Simulation summary

## rocksalt HfC
PBEsol results
Poisson's ratio (Hill average): 0.199
longitudinal speed of sound in a polycrystal: 6.290 km/s
transverse speed of sound in a polycrystal: 3.857 km/s
elastic Debye temperature: 550.5 K
expt.: Poisson's ratio 0.16, Debye temperature 553 K (from elastic constants, per gram-atom of alloy)

## VMo2CrO6 (R3)
MS1 results
remark: doubtful: it includes the strain energy of another functional's geometry
energy of formation: -1.81 eV/atom

## ordered GaP0.2As0.8 (I-4m2), (001)-plane biaxial strain: +0.8%
HSE06 results
calculated band gap: 1.41 eV
expt.: GaP0.2As0.8 (alloy, F-43m): band gap 1.67 eV (polycrystal, 1e+17 carriers per cm³, 300 K, direct, electroreflectance)

## AlCuHf (P4/nmm)
HSE06 results
lowest optical phonon at the zone centre (negative if imaginary): 74.13 cm⁻¹

## CaO2 (C2/c), (001)-plane biaxial strain: -4.5%, cell clamped out of plane
PBEsol results
energy relative to the unstrained cell: 44.21 meV/atom
mean in-plane stress, positive in tension: -13.72 GPa

## Li3AlGa2O6 (C2/m)
PBEsol results
density: 4.567 g/cm³
mean distance to the nearest neighbour: 1.984 Å
lattice constant a: 4.984 Å
lattice constant b: 8.632 Å
lattice constant c: 5.068 Å
β of the conventional cell: 109.2 °

## Ga3AlSb4 (Amm2), -1.2% uniaxial strain along [001]
HSEsol results
calculated band gap: 0.97 eV

## GaAl2InO6 (Cm)
PBEsol results
longitudinal speed of sound in a polycrystal: 6.988 km/s
transverse speed of sound in a polycrystal: 3.626 km/s
elastic Debye temperature: 546.3 K

## chalcopyrite GaAgSe2, under uniaxial strain of +2.4% in the [110] direction
PBEsol results
volume: 24.4 Å³/atom
expt.: unstrained GaAgSe2 (I-42d): volume 24.26 Å³/atom (diffraction)

## MgAs2 (I4122)
PBEsol results
remark: doubtful
mean electronic relative permittivity: 11.92
mean lattice thermal conductivity at 300 K: 4.164 W/(m K)
lattice thermal conductivity across the c axis at 300 K: 3.465 W/(m K)
lattice thermal conductivity along the c axis at 300 K: 5.564 W/(m K)
mean lattice thermal conductivity at 300 K with a single isotope of each element: 4.188 W/(m K)
long-wavelength refractive index (mean over directions): 3.452

## L12 AlPt3, (001)-plane biaxial strain: -3.6%, cell clamped out of plane
PBEsol results
density of states within about 0.2 eV of the Fermi level: 0.581 states/eV per atom
mean Fermi velocity: 4.134 10⁵ m/s
energy relative to the unstrained cell: 75.20 meV/atom
mean in-plane stress, positive in tension: -25.60 GPa

## CrSe (P63/mmc)
MACE-MPA-0 (machine-learned potential) results
highest zone-centre vibration of the computed cell: 182.4 cm⁻¹